Computed values

r2SCAN+D4 run on Rb4Br3Cl (Im-3m) finished: average volume per atom = 33.6 Å³/atom
Tersoff (force field) run on SiGe (Pnma), +3% uniaxial strain along [010] finished: average volume per atom = 21.6 Å³/atom
PET-MAD-S 1.6 (machine-learned potential) run on SnGeSi (P3m1), -2.4% uniaxial strain along [0001] finished: average volume per atom = 25.5 Å³/atom
LDA run on MgCd3S2Se2 (Cm) finished: average volume per atom = 25.3 Å³/atom
PBEsol run on Pb2CGe (P3m1) finished: average volume per atom = 24.5 Å³/atom
PET-OMAD-S (machine-learned potential) run on InCdSn2 (Fm-3m) finished: average volume per atom = 25.0 Å³/atom
PBEsol run on ordered Hg0.5Zn0.5Se (P3m1), +1% uniaxial strain along [0001] finished: average volume per atom = 25.7 Å³/atom
LDA run on TlCl (F-43m) finished: average volume per atom = 41.2 Å³/atom [experimental value: TlCl (Pm-3m): volume = 29.68 Å³/atom (diffraction)]
PBEsol run on Cr3Mo (Cmmm), +2% uniaxial strain along [010] finished: average volume per atom = 12.4 Å³/atom
PBE run on Nb2NiSe6 (P42/mnm) finished: average volume per atom = 22.3 Å³/atom
PBEsol run on EuTiO3 (Pm-3m), at 12 GPa finished: average volume per atom = 11.0 Å³/atom [experimental value: EuTiO3 (Pm-3m) at ambient pressure: volume = 11.91 Å³/atom (diffraction)]
LDA run on Al2ScBiO6 (I-42m), at 8 GPa finished: average volume per atom = 9.4 Å³/atom
PET-MAD-S 1.6 (machine-learned potential) run on ordered Hf0.5Ti0.5O2 (Pmmm), +2% biaxial strain in the (001) plane finished: average volume per atom = 11.9 Å³/atom
PET-OMat-S (machine-learned potential) run on Cd2ZnS3 (I-4m2), -1.5% biaxial strain in the (001) plane finished: average volume per atom = 23.8 Å³/atom
PBEsol run on Cr2O3 (R-3c) finished: average volume per atom = 9.3 Å³/atom [experimental value: volume = 9.64 Å³/atom (diffraction)]
GFN1-xTB (tight binding) run on GaAl2P2As (P3m1), -1.5% biaxial strain in the (10-10) plane finished: average volume per atom = 21.5 Å³/atom
PBE+D3(BJ) run on CO2 (Ima2), +2% biaxial strain in the (010) plane finished: average volume per atom = 9.3 Å³/atom [experimental value: unstrained CO2 (Pa-3): volume = 14.82 Å³/atom (150 K, diffraction)]
r2SCAN run on ordered Ge0.5Si2.5N4 (I-4), +4.5% biaxial strain in the (100) plane finished: average volume per atom = 10.3 Å³/atom
CHGNet 0.3.0 (machine-learned potential) run on CuCr2Se4 (Fd-3m), -0.8% uniaxial strain along [001] finished: average volume per atom = 20.2 Å³/atom [experimental value: unstrained CuCr2Se4 (Fd-3m): volume = 19.72 Å³/atom (293 K, diffraction)]
r2SCAN run on β-MoB (Cmcm) finished: average volume per atom = 10.3 Å³/atom [experimental value: MoB (I41/amd): volume = 10.23 Å³/atom (diffraction)]
LDA run on TiPBr (P-6m2) finished: average volume per atom = 21.4 Å³/atom
PBEsol run on ordered InP0.5As0.5 (Cm) finished: average volume per atom = 26.8 Å³/atom
PET-OMat-S (machine-learned potential) run on Mg2Li (P63/mmc), -1% uniaxial strain along [0001] finished: average volume per atom = 21.4 Å³/atom
MACE-MPA-0 (machine-learned potential) run on gamma-TiAl (P4/mmm), +1% uniaxial strain along [100] finished: average volume per atom = 16.2 Å³/atom